First-principles data

HfZr2TiO8 (P-4m2) / MACE-MPA-0 (machine-learned potential) / formation energy -3.39 eV/atom
NbW5 (Cmmm) / MACE-MPA-0 (machine-learned potential) / formation energy -0.04 eV/atom
PbS6Ti2Zr (P4/mmm) / DFT (r2SCAN) (remark: doubtful: it includes the strain energy of another functional's geometry) / formation energy -0.92 eV/atom
As4La3Pt3 (I-43d) / MS2 (remark: doubtful: it includes the strain energy of another functional's geometry) / formation energy -1.06 eV/atom
Ta3Mo2CrN6 (C2/m) / DFT-PBE / formation energy -0.70 eV/atom
Al3NPSb (Imm2) / PBE+D4 / formation energy -0.38 eV/atom
H3NaNbO (P-1) / DFT (r2SCAN) (remark: doubtful: it includes the strain energy of another functional's geometry) / formation energy -0.69 eV/atom
Fe2InSb (P-6m2) / SevenNet-l3i5 (machine-learned potential) / formation energy 0.04 eV/atom
Ti3VO8 (C2/m) / SCAN (remark: doubtful: it includes the strain energy of another functional's geometry) / formation energy -3.21 eV/atom
Ag3Gd3Pt (R-3) / PBE+U / formation energy -0.51 eV/atom
Ag2AuBi (P-6m2) / MACE-MPA-0 (machine-learned potential) / formation energy 0.12 eV/atom
O3SiZn (C2/m) / DFT-PBEsol / formation energy -2.18 eV/atom; vs measured: O3SiZn (phase not stated): formation enthalpy -306.95 kcal/mol, or -2.6621 eV/atom (298 K)
Mg3Zn5S8 (Pm) / MACE-MPA-0+D3(BJ) (machine-learned potential) / formation energy -1.05 eV/atom
double perovskite Ca2O6SiTi / MACE-MPA-0+D3(BJ) (machine-learned potential) / formation energy -3.27 eV/atom
Mn2O7Re2 (Fd-3m) / DFT-PBEsol / formation energy -1.32 eV/atom
AgGaSSe (R3m) / DFT (LDA) / formation energy -0.14 eV/atom
IrRu3 (Pm-3m) / DFT (r2SCAN) / formation energy 0.02 eV/atom
Ag2CaO2 (I41/amd) / MACE-MPA-0 (machine-learned potential) / formation energy -1.24 eV/atom
AuCuFe2P2 (P-4m2) / DFT-PBE / formation energy 0.16 eV/atom
Se4TaW (P-6m2) / DFT-PBE (remark: doubtful: it includes the strain energy of another functional's geometry) / formation energy -0.66 eV/atom
SnGe (Pmma) / DFT-PBEsol / formation energy 0.06 eV/atom
CdPbTe2 (P-4m2) / DFT-PBE / formation energy -0.31 eV/atom
CNbSiTi (R3m) / DFT (LDA) (remark: doubtful: it includes the strain energy of another functional's geometry) / formation energy -0.64 eV/atom
Ba2CrNiO6 (P4/mmm) / DFT-PBEsol (remark: doubtful: it includes the strain energy of another functional's geometry) / formation energy -2.00 eV/atom
Co4Fe2InPb (R-3m) / SevenNet-0 (machine-learned potential) / formation energy 0.18 eV/atom
MnSe2O6 (P21/c) / PBE+U / formation energy -1.43 eV/atom
VPt3 (Pm-3m) / MACE-MPA-0 (machine-learned potential) / formation energy -0.44 eV/atom; vs measured: VPt3 (I4/mmm): formation enthalpy -110 kJ/mol, or -0.284 eV/atom (direct synthesis calorimetry at 1473 K)
N2TaV (P-3m1) / MACE-MPA-0 (machine-learned potential) / formation energy -0.92 eV/atom
HfPtSe4 (C2/m) / DFT (r2SCAN) (remark: doubtful: it includes the strain energy of another functional's geometry) / formation energy -0.92 eV/atom
NbW3S8 (Pmm2) / rev-vdW-DF2 / formation energy -1.02 eV/atom
RuCoSi2 (P4/mmm) / PET-OMat-S (machine-learned potential) / formation energy -0.50 eV/atom
CdO2Zn (P3m1) / DFT-PBEsol / formation energy -1.19 eV/atom